{"formula": "ilmenite-type ZnSnO3", "sg": "R-3", "xc": "GLLB-SC", "computed direct band gap [eV]": 3.171, "expt.": "optical gap = 3.7 eV (at an unstated temperature, by optical absorption)"}
{"formula": "titanium(IV) oxide", "sg": "Fd-3m, cubic", "case": "+1.5% equibiaxial strain in (001)", "xc": "PBE", "volume [Å³ per atom]": 25.0, "expt.": "unstrained TiO2 (P42/mnm): volume = 10.38 Å³/atom (diffraction)"}
{"formula": "zinc-blende gallium(III) antimonide", "sg": "F-43m, cubic", "xc": "PBE", "remark": "without LO-TO splitting", "highest optical phonon frequency at Γ [cm^-1]": 211, "expt.": "highest zone-centre phonon = 226 cm⁻¹ (by Raman scattering, on a bulk sample)"}
{"formula": "lead hafnium oxide", "sg": "P4mm, tetragonal", "xc": "vdW-DF-cx", "energy difference ΔE with respect to the Pm-3m phase [meV atom⁻¹]": -9.79}
{"formula": "MgY2GeS6", "sg": "P-6m2, hexagonal", "case": "under an applied pressure of 4 GPa", "xc": "PBE", "electronic density of states near the Fermi level (within about 0.2 eV) [states/eV per atom]": 0.345}
{"formula": "CaCu5-type YNi5", "case": "+1% equibiaxial strain in (0001)", "xc": "PBEsol", "volume [Å³ per atom]": 13.2, "expt.": "unstrained YNi5 (P6/mmm): volume = 13.65 Å³/atom (diffraction)"}
{"formula": "γ-indium(II) selenide", "xc": "vdW-DF-cx", "elastic stiffness constant C33 [GPa]": 35.01, "elastic stiffness constant C44 [GPa]": 10.39, "Poisson's ratio (Voigt–Reuss–Hill average)": 0.276, "expt.": "C33 = 36 GPa"}
{"formula": "ordered Si0.5Ge0.25Sn0.25", "sg": "R3m, rhombohedral", "case": "-0.5% uniaxial strain parallel to [0001]", "xc": "GFN1-xTB (tight binding)", "elastic strain energy [meV atom⁻¹]": 0.225, "uniaxial normal stress (compression negative) [GPa]": -0.594}
{"formula": "hexagonal WSi2", "sg": "P6222", "xc": "PBEsol", "volume [Å³ per atom]": 13.4, "expt.": "WSi2 (I4/mmm): volume = 13.48 Å³/atom (diffraction)"}
{"formula": "GeSi5", "sg": "Imm2", "xc": "GW (G₀W₀@PBEsol)", "computed direct band gap [eV]": 1.519}
{"formula": "MnFePtNi9", "sg": "P4mm, tetragonal", "xc": "r2SCAN", "electronic density of states near the Fermi level (within about 0.4 eV) [states/eV per atom]": 0.810, "spin polarization near the Fermi level [%]": -57.73, "maximum spin magnetic moment on a single atom [μB]": 3.606}
{"formula": "α-trisilicon tetranitride", "case": "-0.5% equibiaxial strain in (0001)", "xc": "PET-OMat-S (machine-learned potential)", "volume [Å³ per atom]": 10.6, "expt.": "unstrained Si3N4 (P31c): volume = 10.49 Å³/atom (diffraction)"}
{"formula": "wurtzite boron nitride", "case": "+0.8% equibiaxial strain in (11-20)", "xc": "PBEsol", "computed direct band gap [eV]": 8.113, "expt.": "BN (hexagonal (h-BN), P63/mmc): smallest direct gap = 6.45 eV (film, doped, 300 K, photocurrent excitation spectroscopy)"}
{"formula": "VFe", "sg": "Pm-3m", "case": "-1.5% biaxial strain in the (001) plane", "xc": "LDA", "electronic density of states near the Fermi level (within about 0.2 eV) [states/eV per atom]": 1.508, "average Fermi velocity [10⁵ m/s]": 2.542, "spin polarization near the Fermi level [%]": 53.87, "maximum spin magnetic moment on a single atom [μB]": 0.692, "expt.": "unstrained VFe (Pm-3m): ordered moment = 0.91 μB (for Fe, ordered alloy, average Fe moment)"}
{"formula": "half-Heusler NiZnSb", "case": "+0.5% uniaxial strain parallel to [111]", "xc": "LDA", "computed energy gap [eV]": 0.00}
{"formula": "α-quartz-type FePO4", "sg": "P3121", "case": "-1% biaxial strain in the (11-20) plane", "xc": "PBE0", "remark": "not the ground state", "magnetic moment [μ_B/atom]": 0.83}